First-principles data

| Formula | Space group | System | Method | Remark | Result | observed |
|---|---|---|---|---|---|---|
| InP | - | (001)-plane biaxial strain: -1% | PET-OMat-S (machine-learned potential) | - | energy relative to the unstrained cell 1.409 meV/atom; mean in-plane stress, positive in tension -0.847 GPa | - |
| hexagonal Li3Sb | P63/mmc | under 4.5 GPa pressure | r2SCAN | - | volume 17.6 Å³/atom | Li3Sb (P63/mmc) at ambient pressure: volume 19.88 Å³/atom (diffraction) |
| rock-salt LuTe | Fm-3m | - | PET-OMat-S (machine-learned potential) | - | volume 27.6 Å³/atom | volume 26.48 Å³/atom (diffraction) |
| RuNi3GeSi3 | Pm | - | PBE | - | energy of formation -0.48 eV/atom | - |
| trigonal Bi2O3 | P-3m1 | - | RPBE | - | volume 16.2 Å³/atom | Bi2O3 (P-421c): volume 16.91 Å³/atom (diffraction) |
| rhombohedral N7Sc6Y | R-3m | - | PET-OMAD-S+D3(BJ) (machine-learned potential) | - | bulk modulus 199 GPa | - |
| monoclinic AlGaInP3 | Cm | - | PBE+D3 | - | hole mass (harmonic mean over directions) 0.284 m_e | - |
| Co2NiSi6 | I4/mmm | -2% uniaxial strain along [100] | PBE | - | lowest optical phonon at the zone centre (negative if imaginary) 146.1 cm⁻¹ | - |
| Pb3Cd2Se5 | C2/m | - | r2SCAN | - | shortest distance from Cd to its first shell of neighbours 2.767 Å; longest distance from Cd to its first shell of neighbours 3.038 Å | - |
| tetragonal La2O6RuV | P4/mmm | - | PBE | - | spin polarisation near the Fermi level 67.80 % | - |
| monoclinic Ge3Pt4Si | Pm | (100)-plane biaxial strain: +1% | r2SCAN | - | longest distance from Pt to its first shell of neighbours 3.103 Å; strain normal to the (100) plane -1.038 % | - |
| beta-Mo2O8Zr | - | (010)-plane biaxial strain: -3% | PBE | - | hole mass (harmonic mean over directions) 1.886 m_e; mean in-plane stress, positive in tension -3.997 GPa | - |
| In3Cu5O4 | Pm | - | PBE | - | lattice constant a 5.063 Å; lattice constant b 6.828 Å; lattice constant c 6.224 Å; density 5.734 g/cm³; mean distance to the nearest neighbour 1.954 Å; β of the conventional cell 102.2 ° | - |
| Cu2S4W | - | nanosheet | r2SCAN | without LO-TO splitting | top optical phonon 459 cm-1 | - |
| monoclinic B2CoRu | P21/m | lattice fixed to that of FeCoB2 | PBEsol | - | mean distance to the nearest neighbour 1.942 Å; mean distance from the Ru site to its 7 nearest neighbours 2.162 Å | - |
| monoclinic Al3GaIn2N6 | Cm | (001)-plane biaxial strain: -2.4% | PBE | - | longest distance from Ga to its first shell of neighbours 2.028 Å; strain normal to the (001) plane 1.834 % | - |
| rhombohedral Co17Th2 | - | - | PBEsol | - | volume 12.4 Å³/atom | - |
| orthorhombic Sb2Te | Cmce | under 6 GPa pressure | PBEsol | - | volume 26.3 Å³/atom | - |
| MgZn2O3 | Cm | Cm order with 50% unlike pairs | rVV10 | doubtful: it includes the strain energy of another functional's geometry | energy relative to the Cm order with 44% unlike pairs -0.481 meV/atom | - |
| cubic P2W | Pa-3 | - | MACE-MPA-0 (machine-learned potential) | - | energy relative to the C2/m structure 581.8 meV/atom | - |
| tetragonal AsFeNa | P4/nmm | - | WC | doubtful | density of states within about 0.2 eV of the Fermi level 0.528 states/eV per atom | - |
| tetragonal HfO7Sr3Zr | I4mm | lattice fixed to that of Sr3HfTiO7 | PBEsol | - | mean distance to the nearest neighbour 2.135 Å; mean distance from the Zr site to its 6 nearest neighbours 2.023 Å | - |
| tetragonal CaS2Sr | P4/mmm | - | PBEsol | - | volume 24.6 Å³/atom | - |
| Sc2InN3 | C2/m | -0.8% biaxial strain in the (001) plane | LDA | - | mean electron mass 0.40 m_e | - |
| rhombohedral LiNaNb2O6 | R3 | - | mBJ | - | calculated smallest direct gap 3.951 eV | - |
| orthorhombic GaLiMg14 | Amm2 | - | PET-OMat-S (machine-learned potential) | - | energy of formation -0.03 eV/atom | - |
| LaAgO2 | R-3m | - | SevenNet-l3i5 (machine-learned potential) | - | bulk modulus 95 GPa | - |
| tetragonal La2O6PbSi | I4/m | - | MACE-MPA-0 (machine-learned potential) | - | energy of formation -2.70 eV/atom | - |
| WMoS3Se | Cm | +0.75% biaxial strain in the (100) plane | PBE+D3(BJ) | - | volume 18.1 Å³/atom | - |
| CaCu5-type SrCu5 | P6/mmm | +3% biaxial strain in the (0001) plane | r2SCAN | - | density of states within about 0.2 eV of the Fermi level 0.410 states/eV per atom; energy relative to the unstrained cell 10.75 meV/atom; mean in-plane stress, positive in tension 3.392 GPa | - |
| tetragonal CuS2Zn | P-4m2 | - | r2SCAN | doubtful: it includes the strain energy of another functional's geometry | energy of formation -0.57 eV/atom | - |
| hcp Ta | P63/mmc | - | AM05 | - | density of states within about 0.2 eV of the Fermi level 1.248 states/eV per atom; energy relative to the bcc structure 295.3 meV/atom | - |